Computed values

We ran HISS on Au3Li (P4/mmm, #123) and found that its mean atomic volume is 16.4 Å3/atom. Experiment gives Au3Li (Pm-3m) a volume of 15.68 Å³/atom (diffraction).
When BaPt3 (R-3m, #166) is calculated with HSE12 (remark: without LO-TO splitting), the highest phonon wavenumber at q = 0 (without LO–TO splitting) is 157 cm-1.
We ran DFT-LDA on vacancy-ordered double perovskite cesium tellurium bromide (Fm-3m, #225) and found that its calculated smallest direct gap is 2.033 eV.
We ran MS0 on Al7P5Sb2 (R3m, #160) and found that its calculated smallest direct gap is 1.386 eV.
We ran HSE06 hybrid DFT on LiPbSeI (R3m, #160) and found that its calculated energy gap is 2.20 eV.
We ran DFT (PBEsol) on RbLi2P (R-3m) and found that its formation energy is -0.53 eV atom⁻¹.
When Au3Sn6BiSb2 (C2/m, #12) is calculated with HISS, the mean atomic volume is 25.7 Å3/atom.
When aluminum thiophosphate (AlPS4) (I222, #23) is calculated with r2SCAN+D3(BJ), the ρ_calc is 2.131 g/cc, the mean NN distance is 2.083 Å, the a-axis lattice constant is 5.610 Å, the lattice parameter b is 5.633 Å, the c-axis length is 9.181 Å and the closest interatomic contact involving aluminum is 2.249 Å.
When Mg8SeSTe6 (Pm, #6) is calculated with DFT (PBEsol) (remark: without LO-TO splitting), the highest phonon wavenumber at q = 0 (without LO–TO splitting) is 315 cm-1.
When Ta2ZrTiN4 (Cmmm, #65) is calculated with r2SCAN meta-GGA, the formation energy is -1.49 eV atom⁻¹.
We ran MEAM (force field) on V5Pd (Cmmm, #65) (-1.5% uniaxial strain parallel to [001]) (remark: doubtful: it relaxed to a cell whose proportions differ from the given one's by over 8%; without LO-TO splitting) and found that its highest phonon wavenumber at q = 0 (without LO–TO splitting) is 291 cm-1.
When MgHg6Te7 (R3m, #160) (-0.8% uniaxial strain parallel to [0001]) is calculated with HISS, the mean atomic volume is 34.3 Å3/atom.
We ran rigid-ion Morse (force field) on MnSiO3 (R-3) (+1.6% biaxial strain in the (0001) plane) and found that its lowest ω_opt(Γ) (< 0 if imaginary) is 153.2 cm-1.
When RbBaSrTlI6 (R3, #146) is calculated with PET-OMAD-S+D3(BJ) (machine-learned potential) (remark: doubtful: it relaxed to a cell whose proportions differ from the given one's by over 8%), the Hill shear modulus is 2.57 GPa, the VRH Young's modulus is 7.27 GPa, the C11 is 24.19 GPa, the C12 is 21.39 GPa, the C13 is 11.79 GPa and the C33 is 11.61 GPa.
When CaZnGa2 (R-3m) is calculated with HSE06 hybrid DFT, the K0 is 48 GPa.
We ran mBEEF on Zr2SnN (R-3m, #166) and found that its calculated energy gap is 0.00 eV.